Simulation summary

Calculations on La3S4 (I-43d) with SCAN yield an incompressibility of 80 GPa. In the lab, La3S4 (I-43d) shows a bulk modulus of 74 GPa.

With r2SCAN, Reuss's bound at 300 K, we obtain for A15 Nb3Sn (Pm-3n) an incompressibility of 166 GPa. In experiments on it, the bulk modulus is 160 GPa (300 K).